Task: estimate the BEEF-vdW result for the (100) surface plane of monoclinic intermetallic Fe2Pd3Ni (#12) (3.9 Å film).
Answer: magnetic moment per atom 1.37 μ_B/atom

Q: What does HSE06 hybrid DFT give for Cs4F3Br (Pmmm)?
A: The volumetric mass density is 4.077 g/cm3, the avg. NN distance r_NN is 3.082 angstrom, the length of lattice vector a is 4.425 angstrom, the lattice parameter b is 6.686 angstrom, the unit-cell parameter c is 9.203 angstrom and the mean interatomic distance between fluorine and its 6 nearest neighbouring atoms is 3.187 angstrom.

Task: estimate the r²SCAN-L result for orthorhombic intermetallic Co5Pd3 (#38).
Answer: magnetic moment per atom 1.28 μ_B/atom

Q: What does HISS give for the (001) surface plane of cubic IrPTe (#198) (12.0 Å film) (remark: doubtful: it includes the strain energy of another functional's geometry)?
A: The γ_surf is 1.39 J/m^2.

Task: estimate the DFT-LDA result for orthorhombic intermetallic CsKCdPb (#40).
Answer: calculated occupied-unoccupied gap 0.075 eV

Q: What does DFT (PBEsol) give for monoclinic magnesium tin selenide (MgSn4Se5) (#12)?
A: The N(E) within ~0.4 eV of E_F is 0.079 states/eV per atom.

Task: estimate the r2SCAN meta-GGA result for N substituting for O (next to 2 Pb) in K2PbO3 (Cmc21) (1 in 18).
Answer: substitutional energy 4.65 eV

Task: estimate the PBEsol+DMFT result for monoclinic molybdenum tungsten platinum silicide (MoWPt4Si6) (#6).
Answer: largest paramagnetic-state d-shell local moment at long times 0.026 μ_B, maximum equal-time d-shell moment 1.678 μ_B and QP mass enhancement 1.019

Task: estimate the r²SCAN+SOC result for the point defect Pb(Ge) in tetragonal SrRh2SiGe (#107) (1 in 5).
Answer: substitutional energy 1.23 eV

Task: estimate the PBEsol+D3(BJ) result for tetragonal MgAl2GeN4 (#121) (remark: doubtful: it includes the strain energy of another functional's geometry).
Answer: formation energy per atom -1.14 eV/atom

Q: What does HSE06 hybrid DFT give for the (11-20) surface plane of hexagonal Hf4GePN2 (#187) (8.2 Å film)?
A: The N(E) within ~0.2 eV of E_F is 0.358 states/eV per atom.

Q: What does r2SCAN meta-GGA give for Rb2K2CdBi2 (R-3m)?
A: The calculated maximum gap around the Fermi energy is 0.673 eV and the calculated occupied-unoccupied gap is 0.673 eV.

Task: estimate the HSE06 hybrid DFT result for the neutral point defect V(S) (site 2 of 3) in monoclinic Pb2SSe (#8) (36-atom cell).
Answer: calculated maximum gap around the Fermi energy 0.466 eV and calculated occupied-unoccupied gap 0.466 eV
In the lab, undoped PbS0.5Se0.5 (alloy, Fm-3m) shows a band gap of 0.33 eV (300 K).

Task: estimate the r2SCAN meta-GGA result for the point defect Ga(Zn) in cubic intermetallic Cu7Zn (#225) (1 in 4).
Answer: substitutional energy -0.13 eV

Q: What does r²SCAN+D3(BJ)-ATM give for orthorhombic Al25Te2P27 (#44) (middle pair)?
A: The calculated maximum gap around the Fermi energy is 0.350 eV and the calculated occupied-unoccupied gap is 0.000 eV.

Task: estimate the MACE-MPA-0+D3(BJ) (machine-learned potential) result for Rb6Tl3AsP2 (C2).
Answer: V/N 36.7 Å³ per atom